Simulation summary

formula, space group, method, result, experiment
ordered K₀.₇₅Na₀.₂₅H, R3̄m, hybrid DFT (HSE06), calculated smallest direct gap 4.54 eV, -
BaGaSiH, P3m1, hybrid DFT (HSE06), calculated smallest direct gap 1.52 eV; theoretical density 4.74 g/cm3; E_hull (compound itself excluded from the hull) -17 meV atom⁻¹, -
LiGaSe2, I-42d, hybrid DFT (HSE06), calculated smallest direct gap 3.18 eV, "band gap = 3.3 eV (powder, diffuse reflectance)"
Rb₂Ge₂Se₅, Cmcm, hybrid DFT (HSE06), calculated smallest direct gap 2.96 eV, -
Rb2Se2, P-62m, hybrid DFT (HSE06), calculated smallest direct gap 2.19 eV, -
LiHf₂N₃, C2/m, hybrid DFT (HSE06), calculated smallest direct gap 1.90 eV, -
CsAsF₆ (cesium hexafluoroarsenate), R3̄, hybrid DFT (HSE06), calculated smallest direct gap 8.39 eV, -
YP12I3, P-1, hybrid DFT (HSE06), calculated smallest direct gap 0.86 eV; calculated band gap in the presence of spin-orbit coupling 0.86 eV, -
Tl₂(C₃H₆)(B₁₂H₁₂), R3, hybrid DFT (HSE06), calculated smallest direct gap 5.80 eV, -
Sr₂CaWO₆, P2₁/c, DFT (r2SCAN), calculated smallest direct gap 3.63 eV, "band gap = 3.51 eV (double perovskite, powder, optical gap quoted from earlier work)"
Cs₂CuVS₄, Fddd, hybrid DFT (HSE06), calculated smallest direct gap 2.63 eV, -
Na2SO4, C2, hybrid DFT (HSE06), calculated smallest direct gap 7.09 eV, -
K₄HgSb₂, R3̄m, hybrid DFT (HSE06), calculated smallest direct gap 1.47 eV; theoretical density 3.15 g/cm3; E_hull (compound itself excluded from the hull) -63 meV atom⁻¹, -
KSnF₃ (potassium trifluorostannate(II)), R3c, hybrid DFT (HSE06), calculated smallest direct gap 5.18 eV, -
Al₂SnO(BO₃)₂, R3̄, hybrid DFT (HSE06), calculated smallest direct gap 5.08 eV, -
Tl₂ZnCl₄ (thallium tetrachlorozincate), P2₁/c, hybrid DFT (HSE06), calculated smallest direct gap 5.01 eV, -